Computed values

* Cs3VTe4 [I-43m]: DFT-PBEsol atomic volume 44.8 Å^3/atom
* Zr3Co2Cu [P4/mmm], +1% biaxial strain in the (001) plane, other dimensions held: EAM (force field) E_strain 2.686 meV per atom, mean biaxial stress (tension positive) 2.480 GPa
* CrMoV2N4 [P-6m2, no. 187], cell parameters taken from Ta2MoCrN4: TM computed Eg 0.00 eV
* CuAu3 [Pmmn, no. 59], (001) plane strained biaxially by +1.6%: DFT-r2SCAN distance from copper to the furthest atom in its first coordination sphere 2.897 Å, relative change in the (001) interplanar spacing -2.034 %
* ZnPt4O8 [R-3m, no. 166]: CHGNet 0.3.0 (machine-learned potential) frequency of the lowest Γ-point optical mode (negative values denote imaginary frequencies) -355.2 cm⁻¹
* K5AuBi2 [R-3m]: DFT-PBEsol (remark: doubtful) orientationally averaged effective hole mass (harmonic average) 0.672 m_0
* Au3Pd3Mn2 [Pmmm, no. 47]: MACE-MPA-0 (machine-learned potential) formation energy from the elements -0.24 eV per atom
* AuScLu2O6 [P-1, no. 2]: revPBE0 computed Eg (direct) 4.426 eV, median optical transition energy 10.38 eV
* Au4Mo [C2/m, no. 12]: WC density of states N(E) averaged over approximately EF ± 0.4 eV 0.792 states/eV per atom, maximum site-projected spin moment 1.429 μB
* Hf3Br2Cl4 [P3m1], -2.25% biaxial strain in the (0001) plane, other dimensions held: HSE06+D3 (remark: doubtful: two programs disagree under rev-vdW-DF2) E_strain 14.09 meV per atom
* YbCs2BrCl3 [Cmcm, no. 63]: MACE-MPA-0 (machine-learned potential) atomic volume 38.0 Å^3/atom
* MoNbN2 [R-3m, no. 166], under 12 GPa: DFT-PBEsol atomic volume 9.9 Å^3/atom
* Si2CGe [Pmc21], -1.5% biaxial strain in the (100) plane: DFT-r2SCAN unit-cell edge length a 3.461 Å, unit-cell edge length b 6.001 Å, c lattice constant 5.637 Å, crystallographic density Dx 3.994 g/cm³, mean nearest-neighbour distance 2.021 Å, minimum first-shell distance around C 1.897 Å
* Cd4SnSTe4 [R-3m]: DFT-r2SCAN atomic volume 27.2 Å^3/atom
* TiFe5 [F-43m]: SevenNet-l3i5 (machine-learned potential) bulk elastic modulus 123 GPa
* Cu4PbSrO6 [C2/m, no. 12], uniaxially strained by -4.5% along [100]: GAM atomic volume 14.4 Å^3/atom
* beta-calcium nitride: PET-MAD-S 1.6 (machine-learned potential) atomic volume 18.1 Å^3/atom
* KSnTa2O6 [Fm-3m]: DFT-PBEsol (remark: without LO-TO splitting) highest phonon wavenumber at q = 0 (without LO–TO splitting) 849 cm⁻¹
* CuTa [Pm-3m, no. 221]: PBEsol+SOC density of states N(E) averaged over approximately EF ± 0.2 eV 0.470 states/eV per atom
* PbPt10Ge [Pmmm, no. 47], cell parameters taken from Pt10SnPb: HISS density of states N(E) averaged over approximately EF ± 0.4 eV 0.523 states/eV per atom
* CaCoRuGe2 [C2]: vdW-DF3-opt2 (remark: doubtful: the average over energy may be far from the value at the Fermi level itself, and can even change the other way) density of states N(E) averaged over approximately EF ± 0.4 eV 0.575 states/eV per atom
* Al4B3P3As4 [R3m, no. 160], ε = +1.5% along [0001], all other strain components zero: DFT-r2SCAN mean nearest-neighbour distance 2.208 Å, minimum first-shell distance around P 2.209 Å, distance from phosphorus to the furthest atom in its first coordination sphere 2.397 Å
* AuKPSe3 [C2/m, no. 12], ε = +2.4% along [100], all other strain components zero: ωB97X computed Eg (direct) 6.541 eV; vs observed: unstrained AuKPSe3 (C2/m): band gap 1.93 eV (powder, 295 K, diffuse reflectance absorption edge)
* octafluoronaphthalene (C10F8), uniaxially strained by +0.8% along [010]: HSE06+D3(BJ) atomic volume 12.8 Å^3/atom; vs observed: unstrained C10F8 (P21/c): volume 11.76 Å³/atom (100 K, diffraction)
* ordered Zr0.5Ti0.5Ir3 [Fm-3m, no. 225], uniaxially strained by +1.6% along [001]: DFT-r2SCAN density of states N(E) averaged over approximately EF ± 0.2 eV 0.699 states/eV per atom, E_strain 3.509 meV per atom, uniaxial stress (tension positive) 4.731 GPa
* SnNiCr [F-43m, no. 216]: DFT-PBEsol (remark: not the ground state) net magnetization 0.71 μB per atom
* CsRb3Na2Li2Te4 [Fmm2]: PET-OMat-S (machine-learned potential) formation energy from the elements -1.03 eV per atom
* Al5Ni4Ti [P4/mmm, no. 123]: MEAM (force field) (remark: doubtful: it relaxed to a cell whose proportions differ from the given one's by over 8%) stiffness matrix element C44 104.7 GPa, Poisson's ratio (Hill) 0.282, vL (polycrystal) 6.957 km s⁻¹, polycrystalline transverse sound velocity 3.831 km s⁻¹, θD from the mean sound velocity 541.3 K
* Ni2Si3 [P-4c2]: N12 computed Eg 0.00 eV
* KTlZn2As2 [P-3m1]: DFT-r2SCAN orientationally averaged effective hole mass (harmonic average) 0.137 m_0
* C8H8BrNO2 [P2_1, no. 4], sheared by +2.25% between the [100] and [010] axes: DFT (LDA) computed Eg 2.33 eV
* SnCuNi2 [Fm-3m, no. 225], sheared by +3% between the [110] and [001] axes: HSEsol density of states N(E) averaged over approximately EF ± 0.2 eV 0.356 states/eV per atom, average electron speed at the Fermi level 9.258 10⁵ m/s, E_strain 3.782 meV per atom, shear stress component 3.218 GPa